Computed values

orthorhombic Ba2ZnSi (#38) by SevenNet-0 (machine-learned potential) → incompressibility 24 GPa
Hf4ZrS5Se5 (P3m1) by r²SCAN+D3(BJ) → hole eff. mass (directional harmonic avg.) 0.285 m_e
orthorhombic Ca2CuO3 (#71) by PET-OMat-S (machine-learned potential) → cell volume per atom 13 A^3/atom; vs experiment: volume = 12.56 Å³/atom (diffraction)
Ba2ReH7 (Cm), -1.6% biaxial strain in the (001) plane by GLLB-SC → computed smallest valence-to-conduction band gap at the same k-point 3.285 eV
monoclinic CaH4Se2Br2 (#12) by HSE06 → computed smallest valence-to-conduction band gap at the same k-point 4.367 eV
trigonal In2Bi2Se5 (#164) by HSE06+D3(BJ) → computed band gap 0.0 eV
tetragonal CdSe (#136) by HSE06 → minimum optical phonon frequency ω_min at the Γ point (imaginary modes negative) 17.63 cm-1
tetragonal Ba3Sc2S6 (#139) by PET-OMat-S (machine-learned potential) → C44 16.67 GPa, Poisson's ratio (Voigt–Reuss–Hill average) 0.299, aggregate compressional wave velocity VP 4.563 km s⁻¹, transverse wave speed cT in a polycrystalline solid 2.441 km s⁻¹, Debye characteristic temperature from elastic data 266.8 K
cubic LiCaCoH6 (#216) by MACE-MPA-0 (machine-learned potential) → cell volume per atom 9 A^3/atom
orthorhombic Rh2Ni3 (#71), -0.5% biaxial strain parallel to (100) by PBEsol+DMFT → largest long-lived d-shell local moment in the paramagnetic state 0.253 μB, largest unscreened (instantaneous) d-shell local moment 1.264 μB, effective mass enhancement 1.655
monoclinic Lu2B2O4SeS (#8) by LDA → me* 0.96 m_e
rhombohedral MgHf2C (#166) by PBEsol → incompressibility 101 GPa
MgFePt2 (P4/mmm), +0.5% biaxial strain in the (001) plane by r2SCAN → total magnetic moment per atom 0.9 Bohr magnetons per atom
rhombohedral ScTiN2 (#166) by PBEsol → minimum optical phonon frequency ω_min at the Γ point (imaginary modes negative) 228.8 cm-1, phonon contribution to the basal-plane electrical resistivity at 300 K 13.53 μΩ-cm, c-axis ρe-ph at 300 K 12.44 μΩ-cm, electron-phonon coupling constant λ 0.424, mean free path of electrons at 300 K 7.700 nm
tetragonal BaNi2P2 (#139) by HSE06 → cell volume per atom 19 A^3/atom
monoclinic In7Sn3 (#12) by r2SCAN → ΔHf 0.1 eV per atom
monoclinic Ti2MoAl3 (#10) by HISS → computed band gap 0.0 eV
chalcopyrite AgAlS2 (#122), uniaxial [001] strain of +1% by vdW-DF-C09 → total energy per atom referenced to zero strain 0.156 meV per atom, tension-positive uniaxial stress 0.257 GPa
orthorhombic LaHfGa2 (#65) by vdW-DF2 → cell volume per atom 24 A^3/atom
orthorhombic InPO4 (#65) by HSE06 (remark: without LO-TO splitting) → maximum zone-center phonon frequency (no LO-TO splitting) 899 cm-1
Li2Ba2ZrS5 (C2/m) by r²SCAN+D3(BJ) → ΔHf -2.1 eV per atom
InGeTe2 (R-3m) by vdW-DF → cell volume per atom 32 A^3/atom
orthorhombic W2CuNi (#25) by SevenNet-l3i5 (machine-learned potential) → cell volume per atom 14 A^3/atom
cubic TaFe2In (#225) by HSE06 → incompressibility 223 GPa